First-principles data

HSE06 predicts that Sn2Te5(010) in C2/m, No. 12 (4.3 Å film) has a theoretical smallest direct gap of 1.669 eV.
HSE06+D3(BJ) predicts that a sheet of Te2Se in R3m, No. 160 (1 layer) has a theoretical smallest direct gap of 1.479 eV and a hole mass (harmonic mean over directions) of 0.589 m_e.
HSE06 predicts that LiP in P21/c, No. 14 has a theoretical smallest direct gap of 1.793 eV.
HISS predicts that Pb3Sn2SeTe4(110) in I4/mmm, No. 139 (12.6 Å film) has a theoretical smallest direct gap of 0.967 eV.
HISS gives BiSb3Te6(010) in P21/m, No. 11 (6.4 Å film) a theoretical smallest direct gap of 0.467 eV. Experiment gives bulk BiSb3Te6 (alloy, R-3m) a band gap of 0.17 eV (FTIR absorption edge).
HISS gives SnO in Pca21, No. 29 a theoretical smallest direct gap of 3.082 eV and a hole mass (harmonic mean over directions) of 0.730 m_e. Experiment gives SnO (P4/nmm) a smallest direct gap of 2.27 eV.
HSE12s gives the (010) surface of CsTlF2 in C2/m (8.3 Å film) a theoretical smallest direct gap of 4.950 eV.
GW (G0W0@r2SCAN) predicts that the (11-20) surface of RbLaSe2 in R-3m (8.8 Å film) has a theoretical smallest direct gap of 4.335 eV.